1. Tl3AlSe4 (space group I-42m): r2SCAN+rVV10 mean atomic volume 27.2 Å^3/atom
2. configuration 209280 of the defect formed in alpha-quartz (SiO2) by adding 1 germanium and 3 oxygen atoms and removing 1 silicon: our DFT code (PBEsol) energy relative to the starting structure -2.26 eV
3. Ca4PtO6 (space group C2/m): r²SCAN mean atomic volume 14.1 Å^3/atom [experiment: Ca4PtO6 (R-3c): volume = 12.87 Å³/atom (296 K, diffraction)]
4. Li3AgTe2 (space group Ibam), hydrogen in an interstitial position (H_i): the study of a defect (r2SCAN, against HSE06's band edges) defect formation energy E_f (EF at midgap, most favorable chemical potentials) 2.11 eV, formation energy of interstitial H⁺ with the Fermi level at the valence band maximum 1.08 eV
5. GaSb grown in a hydrogen ambient (10^−0.5 bar, 700 °C, anion share 0.85) with Zn at a doping level of 10^20.28 cm⁻³ and given a post-growth anneal at 550 °C: HSE (33% exact exchange) defect energies in mass action decimal logarithm of the hole number density per cubic centimetre 20.27, log10(compensating charge concentration [cm^-3]) 18.54, log₁₀ solid solubility (cm⁻³) 20.60, chemical potential excess over saturation -0.189 eV
6. HfO2: the (−111) surface of monoclinic HfO2 with 1 C, 1 O and 2 H added, structure 26279b: r²SCAN energy relative to the starting structure -3.84 eV
7. PbSnTe2 (110) (space group P4/mmm): r2SCAN+rVV10 VBM depth below vacuum 4.16 eV
8. ZrCo2Si2 (space group I4/mmm): r²SCAN magnetic moment 0.00 μB per atom
9. Rb2Pb2O3 (space group I2_13): r²SCAN mean atomic volume 24.1 Å^3/atom
10. YPb2 (space group Cmcm): GGA-PBE mean atomic volume 29.1 Å^3/atom [experiment: volume = 27.77 Å³/atom (diffraction)]
11. CN|Si1Ge1|H at +0.15% strain with 17×10¹² electrons per cm²: r²SCAN Stark-effect gap shift ΔEg -30 meV, gate voltage Vg -1.70 V, capacitance-equivalent thickness (CET) 1.71 nm
12. LiMgPdSn (111) (space group F-43m): r2SCAN+rVV10 surface energy per unit area 1.00 J/m2
13. YGeBr2Cl3 (space group P2_1/m): r2SCAN+D4 ρ_calc 3.44 g/cc, energy relative to the most stable decomposition products 56 meV/atom
14. ZnSnV2O8 (space group C2/m): r²SCAN heat of formation -2.21 eV atom⁻¹
15. HfTl (space group P-3m1), (0001) surface: r²SCAN surface energy per unit area 0.24 J/m2
16. LiYTiO4 (space group Pnma): r²SCAN ρ_calc 3.76 g/cc, energy relative to the most stable decomposition products 84 meV/atom, cohesive energy (E_coh) 6.39 eV atom⁻¹
17. BN: monolayer hexagonal BN with 2 C and 2 O added, structure 02d207: our DFT code (PBEsol) energy relative to the starting structure 2.16 eV
18. MgMnCu2As2 (space group P4mm): r²SCAN ρ_calc 6.20 g/cc, energy relative to the most stable decomposition products 55 meV/atom, cohesive energy (E_coh) 3.40 eV atom⁻¹, DOS(EF) 0.02 per eV per atom
19. Li2HfO3 (space group C2/c): r²SCAN ion-clamped dielectric constant (r²SCAN) 3.72
20. ScAl2N3 (space group Cmc2_1): HSE calculated smallest direct gap 4.18 eV
21. MoFeP (space group Pnma): r²SCAN mean atomic volume 11.9 Å^3/atom
22. SnSe:Na ([Na] = 10^19.65 cm⁻³, growth temperature 700 °C, anion share 1): VASP (PBEsol with hybrid band edges) (remark: in holes, at the solubility limit) log10 doping limit (cm⁻³) 20.44
23. Ir/Ni2/Co2/Ir1/Au1 multilayer under −1% strain: spin-polarised PBEsol work function 5.47 eV, cap work of separation 5.99 J/m2
24. cadmium-doped GaP (doping level 1×10¹⁷/cm³, strain +0.5%): VASP (r2SCAN) (remark: the next with an even envelope) energy gap to the next level 29.0 meV
25. Pt3P2 (10-11) (space group R-3m): r²SCAN surface energy per unit area 0.63 J/m2
26. Rb4TiO4 (space group P-1): r²SCAN magnetic moment 0.00 μB per atom
27. HAsO2 (space group Cmm2): r²SCAN ion-clamped dielectric constant (r²SCAN) 3.23
28. Zn3ScAlO6 (space group R3m): r2SCAN+rVV10 heat of formation -2.55 eV atom⁻¹
29. alpha-LiGaO2: r2SCAN+rVV10 mean atomic volume 8.7 Å^3/atom [experiment: LiGaO2 (Pna21): volume = 10.75 Å³/atom (diffraction)]
30. Pd3ThTe4 (space group Pm-3n): r2SCAN+rVV10 heat of formation -0.65 eV atom⁻¹
31. rhombohedral YOF (space group R-3m): r2SCAN+rVV10 minimum interband spacing to the next-higher band over near-edge electron states 1.53 eV, closest approach in energy of the top valence band to the next lower band around the VBM 0.37 eV, absolute CBM offset between spin channels 0.00 eV, energy separation between the VBM and the opposite-spin valence band edge 0.00 eV
32. LuRu4B4 (space group I41/acd): r²SCAN calculated band gap Eg 0.00 eV [experiment: band gap = 0 eV (B4LuRu4 type, a metal, no gap)]